Computed values

Task: estimate the GGA-PBEsol result for CdMg₃S₃Te (R3m).
Answer: frequency of the lowest Γ-point optical mode (negative values denote imaginary frequencies) 59.53 cm⁻¹

Q: What does MACE-MPA-0 (machine-learned potential) give for Y4LaIn3O12 (P-1)?
A: The frequency of the lowest Γ-point optical mode (negative values denote imaginary frequencies) is -50.39 cm⁻¹.

Task: estimate the GGA-PBEsol result for LuF3 (Pm-3m).
Answer: frequency of the lowest Γ-point optical mode (negative values denote imaginary frequencies) 94.82 cm⁻¹, average electronic part of the relative permittivity 2.032, n_avg (long-wavelength limit, mean over directions) 1.425 and extraordinary minus ordinary refractive index 0.000
Measurements on LuF3 (Pnma) find an electronic permittivity of 2.453 (along c, 295 K, polarized infrared reflectance) and a refractive index of 1.525 (at 589 nm).

Q: What does r²SCAN give for Ag₃Ni intermetallic (P4/mmm)?
A: The frequency of the lowest Γ-point optical mode (negative values denote imaginary frequencies) is 89.29 cm⁻¹.

Q: What does PET-MAD-S 1.6 (machine-learned potential) give for ZrSi5C3Ge3 (P3m1)?
A: The frequency of the lowest Γ-point optical mode (negative values denote imaginary frequencies) is 23.75 cm⁻¹.

Q: What does r²SCAN give for RbNaRuF6 (P312) (remark: doubtful: the run may have ended in a false, metastable or unconverged electronic or spin state)?
A: The frequency of the lowest Γ-point optical mode (negative values denote imaginary frequencies) is -1002 cm⁻¹.

Q: What does GGA-PBEsol give for strontium cadmium arsenide (SrCd₂As₂) (P3̄m1) ([0001] axis strained by +1.6%, remaining dimensions unchanged)?
A: The frequency of the lowest Γ-point optical mode (negative values denote imaginary frequencies) is 59.97 cm⁻¹.

Q: What does GGA-PBEsol give for Li₅PTe (P4/mmm)?
A: The frequency of the lowest Γ-point optical mode (negative values denote imaginary frequencies) is 79.28 cm⁻¹, the average electronic part of the relative permittivity is 6.789 and the n_avg (long-wavelength limit, mean over directions) is 2.606.

Task: estimate the SevenNet-0 (machine-learned potential) result for ordered CdSe₀.₈Te₀.₂ (R3m).
Answer: frequency of the lowest Γ-point optical mode (negative values denote imaginary frequencies) 21.52 cm⁻¹

Task: estimate the PET-OMat-S (machine-learned potential) result for Rb2BaSn2Se4 (C2/m).
Answer: frequency of the lowest Γ-point optical mode (negative values denote imaginary frequencies) 25.79 cm⁻¹

Q: What does PET-OMAD-S (machine-learned potential) give for ordered Mg₀.₂Cd₀.₈Se (I4̄)?
A: The frequency of the lowest Γ-point optical mode (negative values denote imaginary frequencies) is 44.96 cm⁻¹.

Q: What does GGA-PBEsol give for silver germanide (Ag₇Ge) (Fm3̄m)?
A: The frequency of the lowest Γ-point optical mode (negative values denote imaginary frequencies) is 45.00 cm⁻¹.